Simulation summary

compound & symmetry & system & method & remark & volume per atom [A^3/atom] & lab value \\
\hline
Mg$_{2}$NaRbAs$_{2}$ & P4mm & - & PBEsol & - & 26 & - \\
Zn$_{3}$CdSe$_{2}$Te$_{2}$ & Cm & (001) in-plane biaxial strain of +2.4% & PET-MAD-S 1.6+D3(BJ) (machine-learned potential) & - & 27 & - \\
cubic perovskite SrSiO$_{3}$ & - & under 10 GPa pressure & PBEsol & - & 9 & SrSiO3 (C2/c) at ambient pressure: volume = 14.92 Å³/atom (293 K, diffraction) \\
ZnCd$_{3}$Se$_{4}$ & P$\bar{4}$3m & - & PBEsol & - & 27 & - \\
Pt3Te4Se2 & R3 & - & SCAN+rVV10 & - & 23 & - \\
YHfN & P-6m2 & - & r2SCAN & - & 18 & - \\
SO3 & P21/c & - & rVV10 & - & 13 & volume = 13.78 Å³/atom (diffraction) \\
Cu$_{3}$MnAu$_{8}$ & C2/m & - & HSE06 & - & 16 & - \\
IrErSi$_{3}$ & I4mm & - & PBEsol & - & 17 & - \\
infinite-layer NiLaO$_{2}$ & - & - & HSEsol & doubtful & 13 & - \\
Mo$_{2}$N & R$\bar{3}$m & under 8 GPa pressure & AM05 & - & 12 & Mo2N (I41/amd) at ambient pressure: volume = 11.76 Å³/atom (diffraction) \\
IrB & Pnma & - & optB88-vdW & doubtful & 12 & - \\
AlIn$_{4}$PAs$_{4}$ & Imm2 & +2% strain applied along the [100] axis & HSEsol & - & 26 & - \\
Ga$_{4}$PAsSb$_{2}$ & Pmm2 & - & PBEsol & - & 25 & - \\
Hf$_{3}$Te$_{2}$ & I4/mmm & - & rVV10 & - & 26 & - \\
Hg$_{7}$S$_{6}$Se & R3m & - & r2SCAN & - & 27 & - \\